Calculated properties

AuBiCa [F-43m], Lu atom occupying a Ca lattice site (Lu_Ca), 1 in every 8 substituted | r²SCAN+D3(BJ)-ATM | mean density of states in a window of roughly ±0.4 eV centred on EF 0.217 states/eV per atom
Ag3In [C2/m], Sn atom occupying an In lattice site (Sn_In), 1 in every 8 substituted | r2SCAN | mean density of states in a window of roughly ±0.4 eV centred on EF 0.293 states/eV per atom
La4PtS2Se [P2/m], Br atom occupying a S lattice site (Br_S) (site 1 of 2), 1 in every 8 substituted | PBEsol | mean density of states in a window of roughly ±0.4 eV centred on EF 0.639 states/eV per atom
Bi2O5Ti [Cmc21], P atom occupying an O lattice site (P_O) (1-fold site), 1 in every 20 substituted | HSE06 | computed largest gap near EF 1.505 eV | computed energy gap between occupied and unoccupied states 1.505 eV | total spin magnetic moment of the cell 1 μ_B | maximum atom-resolved spin moment 0.472 μ_B
Heusler GeLiNi2 | r2SCAN | mean density of states in a window of roughly ±0.4 eV centred on EF 0.578 states/eV per atom
Co3Cu2 [Cm], Zn atom occupying a Cu lattice site (Zn_Cu) (next to 10 Co and 2 Cu), 1 in every 12 substituted | r2SCAN | unit-cell edge length a 9.304 Å | unit-cell parameter b 2.491 Å | unit-cell parameter c 9.640 Å | mean dopant-site bond length (CN = 12) 2.524 Å | volume change per atom 0.428 %
Ag4AuSn [Pm] | PBEsol | volume 17.8 Å^3/atom
Co3Fe2MnNi4 [Pmm2] | PBEsol (remark: doubtful) | magnetic moment 0.96 μB/atom
InPd14Sb [P4/mmm], neutral Pd monovacancy (V_Pd) (site 2 of 5), 32-atom supercell, elemental reference states | HSE06 (remark: doubtful: it includes the strain energy of another functional's geometry) | formation energy E_f 1.36 eV
ordered Ba0.75Sr0.25Mg2 [R3m], Sn atom occupying a Mg lattice site (Sn_Mg) (site 4 of 4), 1 in every 32 substituted | r2SCAN | unit-cell edge length a 6.560 Å | unit-cell parameter c 32.09 Å | mean dopant-site bond length (CN = 6) 3.253 Å | volume change per atom -0.836 %
O5Ru2 [C2/c], C atom occupying an O lattice site (C_O) (site 3 of 3), 1 in every 20 substituted | HSE06 | mean density of states in a window of roughly ±0.4 eV centred on EF 0.290 states/eV per atom
Ni5Cu6 [C2/m] | MACE-MPA-0 (machine-learned potential) | volume 11.5 Å^3/atom
Pd5Te(010) [C2/m], 7.9 Å thick film | HSEsol | electron work function 4.58 eV
GeAs2 [Pbam], sheet, 2 layers | HSE06+D3(BJ) | CBM depth below vacuum 3.85 eV
Co4NiPd(110) [Amm2], 4.3 Å thick film | AM05 (remark: doubtful: it includes the strain energy of another functional's geometry) | surface formation energy 2.81 J/m^2
rock-salt BrRb | r2SCAN | computed largest gap near EF 4.886 eV | computed energy gap between occupied and unoccupied states 4.886 eV [expt.: band gap 7.2 eV]
Cs2GeSb2 [C2/c] | r2SCAN | unit-cell edge length a 10.81 Å | unit-cell parameter b 15.44 Å | unit-cell parameter c 7.214 Å
As2In3Sb [Pmm2], neutral Sb on the In site (Sb_In) (site 3 of 4), 24-atom supercell, elemental reference states | SCAN (remark: doubtful: it includes the strain energy of another functional's geometry) | formation energy E_f 1.70 eV
BaAu4As2 [C2/m] | r²SCAN+D3(BJ)-ATM+SOC | mean density of states in a window of roughly ±0.2 eV centred on EF 0.243 states/eV per atom
In2PdZr [Cmcm] | PBEsol | mean density of states in a window of roughly ±0.2 eV centred on EF 0.585 states/eV per atom
SrAuP [P213] | SevenNet-0 (machine-learned potential) | bulk modulus K 52 GPa
ordered HfS0.75Se1.25 [Pm], Bi atom occupying a Se lattice site (Bi_Se) (site 2 of 5), 1 in every 10 substituted | r²SCAN+D3(BJ) (remark: doubtful) | total spin magnetic moment of the cell 0.112 μ_B | maximum atom-resolved spin moment 0.035 μ_B
TiSi2-type Ge2Ti(010), 8.5 Å thick film | PBEsol | electron work function 4.49 eV
MnPt3Sb8(0001) [R-3], 7.4 Å thick film | HSE06 (remark: not the ground state) | mean density of states in a window of roughly ±0.2 eV centred on EF 0.433 states/eV per atom | spin polarisation of the electronic states near the Fermi level -6.71 % | maximum atom-resolved spin moment 3.560 μ_B